{"compound": "WC-type zirconium monotelluride", "system": "sodium atom occupying a zirconium lattice site, 1/18 substitution", "method": "DFT (r2SCAN)", "density of states N(E) averaged over approximately E_F ± 0.4 eV [states/eV per atom]": 0.390}
{"compound": "tetragonal Nb2Ir2In(100) surface", "space_group": "P4/mbm, No. 127", "system": "11.5 Å slab", "method": "rev-vdW-DF2", "remark": "doubtful: it includes the strain energy of another functional's geometry", "surface energy [J/m2]": 2.49}
{"compound": "hexagonal ordered TiP0.5Sb0.5", "space_group": "P63/mmc, No. 194", "system": "cadmium atom occupying an antimony lattice site, Cd doping level: 25%", "method": "DFT (PBEsol)", "density of states N(E) averaged over approximately E_F ± 0.4 eV [states/eV per atom]": 0.579}
{"compound": "monoclinic ordered Si0.5Sn0.5", "space_group": "P2/m, No. 10", "system": "neutral antisite silicon on the tin sublattice (next to 4 Sn), supercell size: 24 atoms, chemical potential limit: Sn-rich", "method": "DFT (r2SCAN)", "E_f [eV]": -0.52}
{"compound": "tetragonal AGSe", "space_group": "P-4m2, No. 115", "system": "aluminum atom occupying a gallium lattice site, 1/8 substitution", "method": "DFT (LDA)", "theoretical electronic gap between occupied and empty levels [eV]": 0.000}
{"compound": "orthorhombic Cs2Li4AsSb", "space_group": "Pmm2, No. 25", "system": "lead atom occupying a lithium lattice site (next to 1 As, 3 Li and 2 Sb), 1/16 substitution", "method": "DFT (r2SCAN)", "remark": "doubtful", "substitutional energy [eV]": 1.65}
{"compound": "gamma-trititanium pentoxide", "space_group": "C2/c, No. 15", "method": "DFT (r2SCAN)", "unit-cell parameter a [Å]": 10.09, "unit-cell edge length b [Å]": 5.029, "unit-cell parameter c [Å]": 7.200, "expt.": "a = 10.115, b = 5.074, c = 7.182 Å (on the paper's own axes)"}
{"compound": "Hg2SnSiAs4", "space_group": "I-4", "system": "(100) surface, 15.0 Å film", "method": "hybrid DFT (HSE06)", "electron affinity (EA) [eV]": 4.06}